Calculated properties

Ti5TaN6 (space group C2/m) by r2SCAN+rVV10 -> degree of elongation of the equilibrium particle shape 1.01, equilibrium morphology flatness 1, mean surface energy of the equilibrium morphology 1.77 J/m2, formation energy E_f of 5 nm NPs -1.737 eV atom⁻¹, equilibrium crystal shape (ECS) sphericity Ψ 0.81
AgAl (space group P-6m2) by r²SCAN -> atomic volume 16.4 Å³ per atom; vs lab value: AgAl (R-3m): volume = 17.18 Å³/atom (diffraction)
Mn3PdO8 (space group R-3m) by r2SCAN+U+rVV10 (remark: the magnetic order is undecided) -> max. atomic moment 2.72 μ_B, spontaneous magnetization 0.82 T, E(lowest non-FM order) − E(FM) 0.0 meV per magnetic atom
beta-AgVO3 (space group Cm), (100) surface by HSE06, as a correction to r2SCAN+rVV10 -> IP (HSE06) 7.32 eV, HSE06 electron affinity 4.59 eV
L12 LuAl3(111) surface (space group Pm-3m) by the study of adsorption in the RPA (on RPBE's orbitals and structures) -> RPA energy of atop CO relative to its most stable non-atop site -0.51 eV
orthorhombic Gd2TiO5, C at an interstitial site (C_i) by r²SCAN (remark: with one O atom pushed out of its site) -> binding energy Eb of one inserted C atom -4.78 eV, excess volume of the cell with one added C atom over the pristine cell 8.6 Å^3
BaInAlTe4 (space group P4/nbm) by HSE -> calculated energy gap 1.66 eV
NaAlP2S6 (space group Fdd2) by r2SCAN+rVV10 -> formation energy -0.77 eV atom⁻¹
HfTi5N6(010) surface (space group C2/m) by the study of adsorption in HSE06+D4 (starting from r2SCAN's structures) -> HSE06+D4 adsorption energy of hydrogen -0.20 eV, ΔE_ads(OH) at the HSE06-D4 level -1.638 eV, difference in adsorption energies (H minus OH) at the HSE06-D4 level 1.44 eV
SrBi2Ta2O9 (space group I4/mmm) by HSE -> net magnetization 0.00 Bohr magnetons per atom
zinc-blende Ge0.5Si0.5 by r2SCAN+rVV10 -> formation energy 0.01 eV atom⁻¹
bixbyite indium(III) oxide by the study of doping limits (r2SCAN, against HSE06's band edges) -> n-type doping limit below the CBM -2.18 eV, lowest Fermi level attainable by p-type doping, referenced to the VBM 0.94 eV
LaPd2Al2(110) surface (space group P4/nmm) by r2SCAN+rVV10 -> surface formation energy 1.58 J/m2
CaCuZn3 (space group Cmcm), (110) surface by r2SCAN+rVV10 -> surface formation energy 1.04 J/m2
MgAs4 (space group P41212) by the study of doping limits (r2SCAN+rVV10, against HSE06's band edges) -> n-type doping limit below the CBM -0.21 eV, lowest Fermi level attainable by p-type doping, referenced to the VBM -0.55 eV, lower of the two doping limits, each measured into the gap from its band edge -0.55 eV
HfTa2N4 (space group Cmcm), (130) surface by r²SCAN -> work function 2.90 eV